Computed values

As2In2Sr (P63/mmc)
functional: HSE06 hybrid DFT
calculated band gap: 0.27 eV

As4Ga2SnZn (I-42m), (110) slab
functional: r2SCAN meta-GGA
surface energy: 0.69 J/m²

MgNiO6Pr2 (P21/c)
functional: r2SCAN meta-GGA
volume: 11.3 Å³ per atom

O4Sn3Zn (Fm-3m), (111) slab
functional: r2SCAN meta-GGA
surface energy: 0.28 J/m²

ordered W0.5Mo0.5O2 (Cmmm), temperature: 300
functional: Boltzmann equation in r2SCAN+U
remark: without scattering by spins
mean lattice thermal conductivity in r2SCAN+U at 300 K: 39.9 W/(m K)
lattice thermal conductivity in its worst direction at 300 K by the Boltzmann equation in r2SCAN+U: 25.76 W/(m K)
ratio of the best direction's lattice thermal conductivity to the worst's at 300 K by the Boltzmann equation in r2SCAN+U: 2.58

AgNaS3Sn (Cc)
functional: r2SCAN meta-GGA
density: 3.66 g/cm³
energy above competing phases: 36 meV/atom
cohesive energy: 3.32 eV/atom

Pt2S5 (Pmmm)
functional: r2SCAN+rVV10
contrast of the reflectance between polarisations at 633 nm: 9 points

Sr3PbS4 (I4/mmm), carriers: both
functional: HSE06 hybrid DFT
least vertical distance from the electrons' band to the next, near its edge, in HSE06: 1.24 eV
least vertical distance from the electrons' band to the next, near its edge, in HSE06, up to 5 eV: 1.24 eV
hole mass in HSE06, in the lightest direction: 0.17 mₑ
hole mass in HSE06, in the heaviest direction: 16.88 mₑ
density-of-states mass of the holes in HSE06: 0.79 mₑ
assured density-of-states mass of the holes in HSE06: 0.79 mₑ

InSSeTl (R3m), temperature: 300, bands: hse06, carriers: electrons, doping: 19
functional: r2SCAN's bands fitted to HSE06's (with spin-orbit coupling)
band gap of the bands used, in HSE06 with spin-orbit coupling: 0.63 eV

ordered CdSe0.25S0.75 (Pmn21)
functional: r2SCAN+rVV10
bulk modulus: 61 GPa

Na2MgSnS4 (P2/m)
functional: r2SCAN+rVV10
energy of formation: -1.21 eV per atom

InAs (Pbam)
functional: r2SCAN+rVV10
density: 5.54 g/cm³
energy above competing phases: 27 meV/atom
cohesive energy: 3.19 eV/atom
observed: InAs (F-43m): density 5.67 g/cm³, cohesive energy 3.1 eV per atom (298 K)

CaY2Se3 (P-3m1)
functional: r2SCAN meta-GGA
density: 5.13 g/cm³
energy above competing phases: -3 meV/atom
states at Fermi level: 0.31 per eV per atom

thortveitite (scandium disilicate), temperature: 300
functional: r2SCAN meta-GGA
lattice thermal conductivity along c at 300 K by the Boltzmann equation in r2SCAN: 10.73 W/(m K)
ratio of the lattice thermal conductivity to the linear expansion at 300 K in r2SCAN: 3.74 MW/m
observed: thermal conductivity 9.3 W/(m K) (polycrystal, 295 K, steady-state thermoreflectance)

MgNY3 (Pm-3m)
functional: r2SCAN, from the optical spectrum
plasma energy of the free electrons: 1.79 eV

Al2GePa (P4/mmm)
functional: r2SCAN meta-GGA
shear modulus: 67 GPa
Young's modulus: 165 GPa

HfSbTa2 (Cmcm)
functional: r2SCAN+rVV10
net moment: 0.00 μB per atom

BRu2 (P63/mmc), (0001) slab
functional: r2SCAN meta-GGA
work function: 4.25 eV

AsBaFMn (P4/nmm)
functional: r2SCAN meta-GGA
volume: 21.9 Å³ per atom

Ni2V8O15 (C2/c)
functional: r2SCAN meta-GGA
energy of formation: -2.43 eV per atom

B2N2Zr3 (P-6m2)
functional: r2SCAN meta-GGA
density: 6.79 g/cm³
energy above competing phases: 50 meV/atom
cohesive energy: 7.10 eV/atom
states at Fermi level: 0.19 per eV per atom

BaLi2Sc2Te6Y2 (R-3m)
functional: HSE06 hybrid DFT
energy of formation: -1.39 eV per atom

C5Mo2Nb4 (C2/m)
functional: r2SCAN meta-GGA
shear modulus: 154 GPa
Young's modulus: 383 GPa

AlCaIr (Pnma)
functional: r2SCAN meta-GGA
density: 7.46 g/cm³
energy above competing phases: 23 meV/atom
cohesive energy: 4.99 eV/atom
states at Fermi level: 0.41 per eV per atom

ordered SnTe0.5S0.5 (Pmn21), temperature: 900, bands: hse06, carriers: holes, doping: 19
functional: strained cells' stresses (r2SCAN+rVV10)
longitudinal modulus, as AMSET was given it: 54 GPa

sulvanite-type copper vanadium telluride (P-43m), temperature: 900, bands: hse06, carriers: electrons, doping: 19
functional: AMSET without the carriers' screening of phonons (r2SCAN's bands fitted to HSE06's, with spin-orbit coupling)
mobility of electrons at 900 K by AMSET: 14 cm²/(V s)
mobility of electrons at 900 K by AMSET along the second-best axis: 14 cm²/(V s)
share of polar phonons in the pure crystal's scattering of electrons at 900 K: 86 %
rate at which polar phonons scatter electrons in the pure crystal at 900 K: 63.2 per ps
mobility with 10¹⁹ electrons per cm³ at 900 K by AMSET: 10 cm²/(V s)
conductivity with 10¹⁹ electrons per cm³ at 900 K by AMSET: 17 S/cm

CuFe2N5P2 (Cmc21)
functional: HSE06 hybrid DFT
calculated least direct gap: 3.30 eV

Te4TlY (P4/nbm), start: r²SCAN, carriers: electrons
functional: G₀W₀@r2SCAN
electron mass by G0W0, in the lightest direction: 0.25 mₑ
electron mass by G0W0, in the heaviest direction: 0.99 mₑ
assured density-of-states mass of the electrons by G0W0: 1.07 mₑ
complexity factor of the electrons by G0W0: 5.9
assured complexity factor of the electrons by G0W0: 5.9

F3NbO3Ta (R3m)
functional: r2SCAN meta-GGA
shear modulus: 66 GPa
Young's modulus: 172 GPa

Al2Ge3Os2Ru (P-4n2), (111) slab
functional: r2SCAN meta-GGA
surface energy: 2.13 J/m²

Mn3Fe2Ge3 (P63/mcm)
functional: r2SCAN meta-GGA
volume: 13.7 Å³ per atom

Al2NbO12Sr4Ta (P4/mmm)
functional: HSE06 hybrid DFT
calculated band gap: 4.68 eV